Calculated properties

* InTlS2-II: PET-OMAD-S (machine-learned potential) average volume per atom 23.4 Å³/atom [experiment: volume 23.39 Å³/atom (diffraction)]
* Ir-Pd compound IrPd3 (Pm-3m, #221): LDA (VWN) (remark: doubtful: it includes the strain energy of another functional's geometry) alloy formation energy referenced to the Fm-3m phases of palladium and iridium 124.2 meV atom⁻¹
* rock-salt PbSe (Fm-3m), at 8 GPa: PBE average volume per atom 26.3 Å³/atom [experiment: PbSe (Fm-3m) at ambient pressure: volume 28.45 Å³/atom (120 K, diffraction)]
* B3 AlP, biaxially strained by +1.5% in the (001) plane: PBEsol (remark: doubtful: the result may have an error that comes from the set-up or the analysis) CBM effective mass 0.34 mₑ
* Sr-Al-Ga compound SrAl2Ga2 (P-3m1, #164): PBEsol (remark: without LO-TO splitting) highest-frequency Γ mode without LO–TO splitting 260 cm-1
* Ir-Cu-Al compound IrCu2Al3 (P4/mmm, #123): PET-OMAD-S (machine-learned potential) average volume per atom 13.1 Å³/atom
* tantalum vanadium nitride (TaVN2) (P-6m2, #187): PBEsol lowest q = 0 optical phonon frequency ν_opt (minus sign if imaginary) 178.3 cm-1, e-ph resistivity at 300 K (I ∥ ab) 25.19 μΩ·cm, ρ_ph(300 K) along c 22.63 μΩ·cm, λ_ep 0.225, electron mean free path (EMFP) at 300 K 9.462 nm
* titanium niobium nitride (TiNbN) (P3m1, #156): RPBE formation energy -1.00 eV per atom